DFT results

[r2SCAN meta-GGA] HgGe5Si2SbAs in No. 156: bulk modulus = 31 GPa
[HSE06, on the structure from r²SCAN, of the electrons alone, at long wavelengths] monoclinic Gd2O3 in No. 12: birefringence = 0.039, refractive index = 2.013 [experiment: refractive index 2.04 (B, at 589 nm)]
[Eliashberg theory (on r²SCAN's linear response, with PBEsol's spin-orbit correction)] Sc4Te4Se in No. 12: product of λ and the phonons' mean square energy in r2SCAN, with any correction for spin-orbit coupling = 110 meV², logarithmic mean energy of the phonons that couple in r2SCAN, with any correction for spin-orbit coupling = 14.5 meV
[HSE06 hybrid DFT] Mg2ZnV2O8 in No. 4: theoretical least direct gap = 5.29 eV, density = 3.25 g/cm³, energy above competing phases = 1 meV/atom
[r²SCANh] In2O3 in Pbcn: net magnetic moment = 0.0 μB per atom
[r2SCAN meta-GGA] SiP in I4/m, temperature: 300, carriers: holes, doping: 19: polar phonon's effective energy = 48 meV, longitudinal modulus, as AMSET was given it = 89 GPa
[r²SCAN+rVV10] InGeS3 in No. 162: bulk modulus = 35 GPa
[r²SCAN+rVV10] BaPdP2O7 in No. 62: formation energy = -2.4 eV per atom
[r²SCAN+rVV10] Bi2O2(TeO3) in No. 64: net magnetic moment = 0.0 μB per atom
[HSE06 hybrid DFT] TiS2 in No. 122: formation energy = -1.2 eV per atom [experiment: TiS2 (α, P-3m1): formation enthalpy -97.3 kcal/mol, or -1.41 eV/atom (298 K)]
[r²SCAN+rVV10] TlS in No. 194: bulk modulus = 30 GPa [experiment: TlS (TlSe type (TlS I), I4/mcm): bulk modulus 29 GPa (polycrystal, 298 K, high-pressure X-ray diffraction)]
[r2SCAN meta-GGA] ordered Hf0.5Zr0.5Os in No. 225, (100) face: surface energy = 2.8 J/m²
[r²SCAN+rVV10] Cs2Au3 in No. 71, (019) face: work function = 2.6 eV
[Meep, on r²SCAN+rVV10 with the gap of HSE06] La16As2O16Te3Se2 in No. 71, gap: HSE06, wavelength: 193, period: 100, width: 27, height: 150: wire-grid extinction ratio at 193 nm = 39.7 dB, wire-grid transmittance at 193 nm = 36 %
[Boltzmann equation in PET-OMat, on a structure that the potential relaxed and DFT didn't] NiTe2O5 in No. 60, temperature: 300: mean lattice thermal conductivity at 300 K by the Boltzmann equation in a learned potential = 2.28 W/(m K), lattice thermal conductivity in its best direction at 300 K by the Boltzmann equation in a learned potential = 2.62 W/(m K), lattice thermal conductivity in its worst direction at 300 K by the Boltzmann equation in a learned potential = 2.08 W/(m K), ratio of the best direction's lattice thermal conductivity to the worst's at 300 K by the Boltzmann equation in a learned potential = 1.26, mean lattice thermal conductivity with one isotope of each element at 300 K by the Boltzmann equation in a learned potential = 2.29 W/(m K), mean width of the phonons, as a share of their frequency, at 300 K by the Boltzmann equation in a learned potential = 3.09 %
[HSE06 hybrid DFT] SrCd3O4 in Cmmm: theoretical band gap = 1.4 eV
[r2SCAN meta-GGA] Li2MgTa2Nb2O8 in No. 6: net magnetic moment = 0.0 μB per atom
[r²SCAN+rVV10] Ag3Au3Nb2Te8 in R3m: density = 7.12 g/cm³, energy above competing phases = 18 meV/atom, cohesive energy = 3.62 eV/atom
[r2SCAN meta-GGA] LiFeAs in P4/nmm: volume = 16 Å³ per atom [experiment: volume 14.94 Å³/atom (100 K, diffraction)]
[r2SCAN meta-GGA] Ba5Nb2O9 in I4/mmm (remark: the magnetic order is undecided): largest atomic moment = 0.31 μB, magnetisation = 0.00 T, size of the spin polarisation at Fermi level = 0.00 %, lead of parallel spins over the best other order = -4 meV per magnetic atom
[r²SCAN+U] NiW2O6 in No. 136, temperature: 300: share of the heat-carrying phonons' scattering that is by four-phonon collisions at 300 K by the Boltzmann equation in r2SCAN+U = 4.6 %, free path beyond which half of the heat is carried at 300 K by the Boltzmann equation in r2SCAN+U = 41.9 nm
[r2SCAN meta-GGA] AlSiAsO5 in C2/c: bulk modulus = 71 GPa
[r²SCAN with the gap of HSE06, with independent particles] Li2ZrN2 in No. 164: film's extinction coefficient k at 193 nm = 0.88, film's refractive index n at 193 nm = 2.48
[AMSET without the carriers' screening of phonons (r²SCAN's bands fitted to HSE06's, with spin-orbit coupling)] CsKIn2Sb8 in C2: mobility of electrons at 600 K by AMSET = 37 cm²/(V s), Seebeck coefficient with 10¹⁹ electrons per cm³ at 600 K by AMSET = -455 μV/K, mobility of electrons at 600 K by AMSET along the second-best axis = 33 cm²/(V s), rate at which polar phonons scatter electrons in the pure crystal at 600 K = 78.0 per ps, share of polar phonons in the pure crystal's scattering of electrons at 600 K = 84 %, conductivity with 10¹⁹ electrons per cm³ at 600 K by AMSET = 48 S/cm
[r²SCAN+rVV10] InPb2Bi in No. 123: formation energy = 0.0 eV per atom
[r²SCAN, for the best-conducting or the mean polarisation] Li16Cu5Al11 in No. 216: energy of the lowest plasmon for the best-conducting or the mean polarisation = 2.17 eV
[r²SCAN+rVV10] Ac2CuSbSe5 in No. 62: static dielectric constant = 30
[r2SCAN meta-GGA] BiSb7O19 in No. 7: shear modulus = 82 GPa, Young's modulus = 204 GPa
[G0W0 from r²SCAN (with r²SCAN's spin-orbit coupling added)] GeSi3C4 in Pmn21: theoretical least direct gap by G0W0 with spin-orbit coupling = 3.80 eV, theoretical excess of the least direct gap over the band gap by G0W0 with spin-orbit coupling = 0.26 eV
[optB86b-vdW] TiGeTe in No. 129: net magnetic moment = 0.0 μB per atom
[Boltzmann equation in PET-MAD, on a structure that the potential relaxed and DFT didn't] Mg4BeS5 in No. 82, temperature: 300: share of the lattice thermal conductivity that is tunnelling between modes at 300 K by the Boltzmann equation in a learned potential = 0.86 %, share of the heat-carrying phonons' scattering that is by four-phonon collisions at 300 K by the Boltzmann equation in a learned potential = 7.5 %, free path beyond which half of the heat is carried at 300 K by the Boltzmann equation in a learned potential = 110.1 nm, lattice thermal conductivity along a at 300 K by the Boltzmann equation in a learned potential = 24.57 W/(m K), lattice thermal conductivity along b at 300 K by the Boltzmann equation in a learned potential = 24.57 W/(m K), lattice thermal conductivity along c at 300 K by the Boltzmann equation in a learned potential = 23.19 W/(m K)
[r2SCAN meta-GGA] W2CuGaAl4 in No. 25: net magnetic moment = 0.0 μB per atom